Simulation summary

tetragonal PtFe3 (P4/mmm, tetragonal); DFT (LDA); density of states within about 0.2 eV of the Fermi energy: 0.954 states/eV per atom; spin polarization ratio near the Fermi energy: -58.85 %; highest spin magnetic moment among all atomic sites: 2.752 μB; vs experiment: PtFe3 (Cu3Au type, Pm-3m): ordered moment = 2.7 μB (for Fe, 4.2 K, atomically ordered)
2H-NiSrO3, +3% uniaxial strain along [1-100]; r2SCAN+rVV10; volume per atom: 11.9 Å^3/atom
tetragonal Sn5RhU (P4/mmm, tetragonal); PET-OMat-S (machine-learned potential); volume per atom: 23.8 Å^3/atom
ScTiSnN (P-3m1); hybrid DFT (HSE06); computed band gap Eg: 0.00 eV
orthorhombic SnCdCu2Te4 (Aem2, orthorhombic); DFT-PBEsol (remark: doubtful: it relaxed to a cell whose proportions differ from the given one's by over 8%); K0: 49 GPa
cubic HgAgCr4Se8 (F-43m, cubic); optPBE-vdW; volume per atom: 22.8 Å^3/atom
murdochite-type MnMg6O8; PET-OMat-S (machine-learned potential); lowest Γ-point phonon frequency excluding acoustic modes (imaginary reported as negative): 200.2 cm-1
rhombohedral Al3Rh4Sc (R-3m, rhombohedral); MACE-MPA-0 (machine-learned potential); G_VRH: 88.06 GPa; Young's modulus (Voigt–Reuss–Hill average): 228.2 GPa; C11: 307.5 GPa; C12: 129.9 GPa; C13: 120.1 GPa; C33: 320.1 GPa
trigonal Mo3SnSSe7 (P3m1, trigonal); DFT (LDA); density of states within about 0.4 eV of the Fermi energy: 0.223 states/eV per atom
tetragonal CO2 (P42/mnm, tetragonal); PBEsol+D3(BJ); volume per atom: 14.3 Å^3/atom; vs experiment: CO2 (Pa-3): volume = 14.82 Å³/atom (150 K, diffraction)
orthorhombic C3H20N4S10 (Fmm2, orthorhombic); DFT (LDA); computed band gap Eg: 1.61 eV
orthorhombic C4H6N2S2Sn (Pmmn, orthorhombic), at 3 GPa; r2SCAN+D3(BJ); electron effective mass m*: 0.87 m0
tetragonal MnPt2CoFe6 (P4mm, tetragonal); DFT (r2SCAN); computed band gap Eg: 0.00 eV
AgCd2GaS4 (Pm); DFT (r2SCAN); theoretical density: 4.634 g/cm³; nearest-neighbor distance averaged over all atoms: 2.375 Å; length of lattice vector a: 6.689 Å; b: 3.981 Å; lattice parameter c: 7.141 Å; lattice parameter β (conventional cell): 90.67 deg; vs experiment: AgCd2GaS4 (orthorhombic, Pmn21): density = 4.7557 g/cm³ (X-ray density)
elpasolite YNaCs2Br6; PET-OMat-S (machine-learned potential); volume per atom: 38.0 Å^3/atom; vs experiment: volume = 36.12 Å³/atom (diffraction)
Mg3ZnSTe3 (R3m); hybrid DFT (HSE06); lowest Γ-point phonon frequency excluding acoustic modes (imaginary reported as negative): 61.44 cm-1